DFT results

Compound & Space group & measured & Theory & Remark & Magnetic moment [μ_B/atom] \\
\hline
L12 CrPt3 & Pm-3m & net moment = 0.63 μB/atom (from the magnetisation, on an annealed alloy) & rVV10 & - & 0.68 \\
cubic FeV2O4 & - & saturation moment per atom = 0.279 μB (spinel, 4.2 K) & DFT (LDA) & - & 0.24 \\
chromium(III) sulphate & R-3 & - & r2SCAN+rVV10 & in its own antiferromagnetic order & 0.00 \\
cerium hexaboride & Pm-3m & - & PBE+D3 & in its own antiferromagnetic order & 0.00 \\
L12 FeNi3 & Pm-3m & saturation moment per atom = 1.22 μB (single crystal, 300 K, atomically ordered, volume magnetization) & DFT (LDA) & - & 1.15 \\
LuFe2O4 & R-3m & saturation moment per atom = 0.4143 μB (charge-ordered layered rhombohedral-derived, magnetisation) & r2SCAN+D4 & in its own antiferromagnetic order & 0.00 \\
V5Si3 & I4/mcm & - & r2SCANh & - & 0.00 \\
Mn3B4 & Immm & - & HSEsol & - & 1.14 \\
siderite (ferrous carbonate) & R-3c & - & MS2 & - & 0.00 \\
copper oxysulfate & C2/m & CuS0.5O2.5 (alloy, C2/m): saturation moment per atom = 0.0575 μB (along b, 1.5 K, neutron diffraction) & optB86b-vdW & in its own antiferromagnetic order & 0.00 \\
calcite-type cobalt(II) carbonate & - & - & r2SCAN+D3 & D3 may have made this false; in its own antiferromagnetic order & 0.00 \\
filled skutterudite PrFe4P12 & - & - & r2SCAN+D4 & 4f moments left out & 0.00 \\
h-YMO & P63cm & YMnO3 (hexagonal, P63cm): saturation moment per atom = 0.04 μB (in a saturating field, average per Mn over oxygen-deficient strained film on Al2O3 with coexisting ferromagnetic and antiferromagnetic regions, SQUID magnetometry) & DFT-PBEsol & - & 0.27 \\
Dy-211 (BaDy2CuO5) & - & - & B3LYP & in its own antiferromagnetic order; 4f moments left out & 0.00 \\
alpha-iron sesquioxide & - & saturation moment per atom = 0.002 μB (α (hematite), in a saturating field, along perpendicular to [111], weak ferromagnetic moment of canted antiferromagnet) & LAK & in its own antiferromagnetic order & 0.00 \\
A15 Nb3Pb & Pm-3n & - & PBE0 & - & 0.18 \\
pyrite-type RhSe2 & Pa-3 & - & RPBE & - & 0.00 \\
spinel MnCr2S4 & Fd-3m & saturation moment per atom = 0.181 μB (spinel, 4.2 K, at 10 kOe) & OFR2 & - & 0.14 \\
GdAg2 & I4/mmm & - & r2SCANh & in its own antiferromagnetic order & 0.00 \\
D8m pentamolybdenum trisilicide & - & - & DFT-PBEsol & - & 0.00 \\
Cu12Sb4S13 & I-43m & - & optB88-vdW & - & 0.00 \\
kagome CsTi3Bi5 & - & - & vdW-DF2 & - & 0.00 \\
zinc manganite & I41/amd & - & AM05 & in its own antiferromagnetic order & 0.00 \\
red bronze KMo3O9 & C2/m & - & PBE+D3 & - & 0.00 \\
C15 ZrMo2 & Fd-3m & - & BLYP & - & 0.00 \\
EuCd2P2 & P-3m1 & saturation moment per atom = 1.38 μB (trigonal CaAl2Si2-type, 1.8 K, magnetometry) & rev-vdW-DF2 & - & 1.40 \\
TaFe2 & P63/mmc & - & LAK & - & 1.59 \\
hexagonal Mn3Ge & P63/mmc & Mn3Ge (D0_22, I4/mmm): saturation moment per atom = 0.23 μB (298 K, composition Mn3.4Ge) & RPBE & in its own antiferromagnetic order & 0.00 \\
9R-barium ruthenate & - & BaRuO3 (3C cubic perovskite, Pm-3m): saturation moment per atom = 0.16 μB & DFT-r2SCAN & - & 0.13 \\
rhombohedral TiF3 & R-3c & - & revTPSS & - & 0.25 \\
C16 Zr2Ni & I4/mcm & - & DFT-PBE & - & 0.00 \\
barium nickel tantalate & P-3m1 & - & HSE06+D3 & in its own antiferromagnetic order & 0.00 \\